Task: estimate the PBEsol result for rock-salt barium monoselenide (+2.4% uniaxial deformation along [111]).
Answer: volume per atom 35.4 Å³/atom
In the lab, unstrained BaSe (Fm-3m) shows a volume of 35.94 Å³/atom (diffraction).

Task: estimate the LAK result for Li2GeMoSe6 (R-3).
Answer: DOS within ~0.2 eV of EF 0.382 states/eV per atom

Q: What does PBEsol+SOC give for AlB2-type zirconium boride?
A: The DOS within ~0.2 eV of EF is 0.105 states/eV per atom.

Task: estimate the PBEsol result for orthorhombic nickel monogermanide (Pnma) ((001)-plane biaxial strain: +2%).
Answer: maximum first-shell Ge–neighbour separation r_max 2.476 Å and strain perpendicular to the (001) plane -2.455 %

Q: What does SevenNet-l3i5+D3(BJ) (machine-learned potential) give for hexagonal ordered CuIn0.5Ga0.5O2 (P-6m2)?
A: The bulk elastic modulus is 149 GPa.

Task: estimate the PBE result for orthorhombic ordered Ti0.25Zr0.75O2 (C222) (remark: without LO-TO splitting).
Answer: highest optical phonon frequency at Γ 788 cm⁻¹

Q: What does PET-OMat-S (machine-learned potential) give for cubic TlCaLaMoO6 (F-43m)?
A: The min. optical phonon freq. at Γ (imag. as negative) is -234.5 cm⁻¹.

Q: What does PBE give for Cd2SnO4 (Pbam) (remark: without LO-TO splitting)?
A: The highest optical phonon frequency at Γ is 567 cm⁻¹.